{"compound": "CuCrTiS₄", "space_group": "Ima2", "method": "DFT-PBE", "net magnetic moment [μB per atom]": 0.42}
{"compound": "Fe₅Co₄Ni", "space_group": "R3̄m", "system": "+2.25% biaxial strain in the (0001) plane, other dimensions held", "expt.": "unstrained Fe5Co4Ni (alloy, Im-3m): saturation moment per atom 2.126 μB (300 K, VSM saturation at room temperature)", "method": "DFT-PBEsol", "net magnetic moment [μB per atom]": 2.14}
{"compound": "CaCu5-type YCo₅", "expt.": "saturation moment per atom 1.388 μB", "method": "rev-vdW-DF2", "net magnetic moment [μB per atom]": 1.12}
{"compound": "NaFeSe₂", "space_group": "C222₁", "method": "HSEsol", "net magnetic moment [μB per atom]": 0.00}
{"compound": "LiMnNbO₄", "space_group": "P4₃22", "method": "LAK", "net magnetic moment [μB per atom]": 0.71}
{"compound": "BaMnAu₂", "space_group": "P4/mmm", "system": "+1% biaxial strain in the (110) plane", "method": "DFT-PBEsol", "net magnetic moment [μB per atom]": 1.05}
{"compound": "Mn₃CoNi₄", "space_group": "Cmmm", "system": "+1.6% biaxial strain in the (001) plane", "method": "DFT-PBE", "remark": "doubtful", "net magnetic moment [μB per atom]": 1.84}
{"compound": "Co5Pd2SiGe3", "space_group": "P-6m2", "system": "at 6 GPa", "method": "DFT-PBE", "net magnetic moment [μB per atom]": 0.26}